Simulation summary

SbAsP2 (#1), applied [010]–[100] shear of +2.25% by PBE+D3(BJ) (remark: without LO-TO splitting) => highest phonon wavenumber at q = 0 (without LO–TO splitting) 337 cm⁻¹
Al2YTiO6 (#155) by MACE-MPA-0 (machine-learned potential) (remark: without LO-TO splitting) => highest phonon wavenumber at q = 0 (without LO–TO splitting) 768 cm⁻¹
TaBaO3 (#221), (111) plane strained biaxially by +1.5% by PET-OMAD-S (machine-learned potential) (remark: without LO-TO splitting) => highest phonon wavenumber at q = 0 (without LO–TO splitting) 543 cm⁻¹
NbErO4 (#65) by MACE-MPA-0 (machine-learned potential) (remark: without LO-TO splitting) => highest phonon wavenumber at q = 0 (without LO–TO splitting) 743 cm⁻¹
Ga2CO (#187) by PBE (remark: without LO-TO splitting) => highest phonon wavenumber at q = 0 (without LO–TO splitting) 500 cm⁻¹
KLaZr2O6 (P4/mmm) by PBE (remark: without LO-TO splitting) => highest phonon wavenumber at q = 0 (without LO–TO splitting) 733 cm⁻¹
Zn4CoTh (#63) by PET-OMat-S (machine-learned potential) (remark: without LO-TO splitting) => highest phonon wavenumber at q = 0 (without LO–TO splitting) 239 cm⁻¹
GeSb2Se2Te2, two-dimensional (2D) nanosheet, uniaxially strained by +0.75% along a shortest lattice vector by rVV10 (remark: without LO-TO splitting) => highest phonon wavenumber at q = 0 (without LO–TO splitting) 183 cm⁻¹
PbSnSTe (Pmmn), +2.4% uniaxial strain along [001], other dimensions held by PET-OMat-S (machine-learned potential) (remark: without LO-TO splitting) => highest phonon wavenumber at q = 0 (without LO–TO splitting) 163 cm⁻¹
zinc-blende GaAs (#216), -1% uniaxial strain parallel to [111] by bond-order (force field) (remark: without LO-TO splitting) => highest phonon wavenumber at q = 0 (without LO–TO splitting) 307 cm⁻¹ [experiment: unstrained GaAs (F-43m): highest zone-centre phonon 269.1 cm⁻¹ (polycrystal, 295 K, micro-Raman)]
InNi2Sb (#71), at 2 gigapascals by PET-OMat-S (machine-learned potential) (remark: without LO-TO splitting) => highest phonon wavenumber at q = 0 (without LO–TO splitting) 150 cm⁻¹
ordered InP0.75As0.25 (#8) by PBEsol (remark: without LO-TO splitting) => highest phonon wavenumber at q = 0 (without LO–TO splitting) 324 cm⁻¹